Within DFT (PBEsol), hexagonal FeTe (11-20) [#194] (6.0 Å thick film) is found to have a near-Fermi-level density of states (DOS, window half-width ≈ 0.4 eV) of 1.127 states/eV per atom, a spin polarization near the Fermi level of -42.69 % and a largest atomic spin magnetic moment of 1.878 μ_B. A sheet of ordered W0.5Mo0.5Se0.5S0.5Te was studied in r2SCAN meta-GGA (remark: doubtful), where its E_vac − E_VBM equals 5.76 eV. monoclinic NaSbO2 (001) [#15] (6.6 Å thick film) was studied in HSE06@PBE, where its calculated energy band gap equals 2.66 eV. In substituting for Si in tetragonal WSi2 [I4/mmm] (1 in 18) was studied in DFT-LDA (remark: doubtful: it includes the strain energy of another functional's geometry), where its substitutional energy equals 2.39 eV. Within DFT (PBEsol), neutral V_Si (next to 2 Ge and 2 Si) in monoclinic ordered Si0.5Ge0.5 [#8] (periodic cell with 36 atoms) is found to have an average nearest-neighbor outward relaxation at the defect site of -0.238 Å and a largest displacement of a host atom of 0.436 Å. Within PBE+D3(BJ), orthorhombic CdAs (001) [#61] (12.2 Å thick film) is found to have an E_vac − E_VBM of 4.48 eV. Ti4Ge2Ni5Si [C2] was studied in DFT (PBEsol), where its calculated energy band gap equals 0.00 eV. rhombohedral ordered Sn0.5Ge0.25Si0.25 (11-20) [#160] (8.6-Å-thick slab passivated with hydrogen) was studied in DFT (PBEsol), where its surface energy referenced to the bulk and molecular H2 equals 0.372 J/m². trigonal ordered Ge0.875Si0.125 [#156] was studied in DFT-LDA, where its calculated largest energy gap near the Fermi level equals 0.207 eV and its calculated ε(lowest unoccupied) − ε(highest occupied) equals 0.207 eV. As_Se (site 1 of 6) in trigonal HfZrSnSe6 [#156] (substituted fraction x = 1/24) was studied in HSE06 hybrid DFT, where its largest atomic spin magnetic moment equals 0.244 μ_B. Within DFT (PBEsol), YSc2InN4 [R3m] is found to have a lattice parameter a of 3.282 Å and a lattice parameter c of 31.64 Å. Within DFT (PBE), rhombohedral NiHg2CdPb2 (11-20) [#166] (4.6 Å thick film) is found to have a vacuum work function of 3.65 eV. A sheet of ordered HfSe0.75S1.25 was studied in DFT (PBEsol) (remark: doubtful: the cell and its end members may not have kept one structure), where its mixing enthalpy ΔH_mix with respect to HfSe2 and HfS2 in the same 2D structure equals 0.673 meV/atom. Vanadium on the Ge site in orthorhombic Li4GeO4 [#63] (substituted fraction x = 1/4) was studied in DFT (PBEsol), where its net spin magnetic moment per cell equals 1 μ_B and its largest atomic spin magnetic moment equals 0.864 μ_B. CrF3 [R-3c] was studied in PW91, where its largest atomic spin magnetic moment equals 2.724 μ_B. When CrF3 (R-3c) is measured, the ordered moment is 3 μB (rhombohedral VF3 type, for Cr, neutron diffraction). monoclinic ZnSnAsP (010) [#9] (4.1 Å thick film) was studied in r2SCAN meta-GGA, where its surface energy per unit area equals 0.61 J/m². Within DFT (PBE), a (110) film of RuNi (parent-cubic {100} orientation, thickness of about 9 Å, with replacement of the outermost ruthenium by tungsten) is found to have a near-Fermi-level density of states (DOS, window half-width ≈ 0.2 eV) of 1.318 states/eV per atom. Neutral V_Zr in tetragonal Hf2ZrCN2 [#139] (periodic cell with 30 atoms) was studied in DFT (PBE), where its average nearest-neighbor outward relaxation at the defect site equals 0.061 Å and its largest displacement of a host atom equals 0.093 Å. A sheet of tetragonal AgCdSb3 [#107] (1-layer) was studied in rVV10, where its ΔEf equals 0.28 eV per atom. Within HSE06 hybrid DFT, hexagonal ordered W0.5Mo0.5Se2 [#187] is found to have a calculated largest energy gap near the Fermi level of 1.281 eV and a calculated ε(lowest unoccupied) − ε(highest occupied) of 1.281 eV. Experimentally, W0.5Mo0.5Se2 (monolayer, P63/mmc) has an optical gap of 1.63 eV (monolayer, 12 K, photoluminescence). Au_Pd in cubic PdSe2 [#205] (substituted fraction x = 1/8) was studied in DFT (PBE), where its lattice parameter a equals 6.302 Å, its avg. dopant–NN distance (6 neighbors) equals 2.741 Å and its atomic volume change ΔΩ/Ω0 equals 1.654 %. Within DFT (PBEsol), Hf substituting for Pt in a sheet of PtSe2 (1 in 12) is found to have a substitutional energy of -2.20 eV. Within DFT (PBE), neutral V_Ti (site 1 of 3) in orthorhombic Ba2SrTi3O9 [#38] (periodic cell with 30 atoms) is found to have a net spin magnetic moment per cell of 3.999 μ_B and a largest atomic spin magnetic moment of 0.376 μ_B. K2Ba3SrCa2 [R3m] was studied in DFT (PBE), where its calculated energy band gap equals 0.00 eV. Within DFT (PBEsol), neutral V_Si (site 7 of 10) in trigonal GeSi5 [#156] (Ge-rich limit, 36-atom supercell) (remark: doubtful: it includes the strain energy of another functional's geometry) is found to have a formation energy of 3.51 eV. A (111) film of W (thickness ~7 Å, Au replacing the outermost W atoms) was studied in optB86b-vdW, where its near-Fermi-level density of states (DOS, window half-width ≈ 0.2 eV) equals 0.916 states/eV per atom. Within HSE06@PBE, hexagonal SrFCl (11-20) [#194] (6.2 Å thick film) is found to have an E_vac − E_VBM of 7.35 eV. Within DFT (PBE), rhombohedral ScZnAlO4 [#160] (remark: doubtful: it includes the strain energy of another functional's geometry) is found to have a ΔEf of -2.79 eV per atom. A sheet of monoclinic ordered Cd0.5Zn0.5ClBr [#8] (2 ML) was studied in r2SCAN+D3(BJ), where its calculated energy band gap equals 4.00 eV. Sb substituting for Se in PtSSe [P2/m] (25% Sb) was studied in r2SCAN meta-GGA, where its near-Fermi-level density of states (DOS, window half-width ≈ 0.4 eV) equals 0.206 states/eV per atom. Neutral V_Ge in tetragonal Hf2Ge [#140] (periodic cell with 24 atoms) was studied in r2SCAN meta-GGA, where its near-Fermi-level density of states (DOS, window half-width ≈ 0.4 eV) equals 0.458 states/eV per atom. Within DFT (PBE), tetragonal Li4BaN2 [#141] is found to have a bulk modulus K of 51 GPa.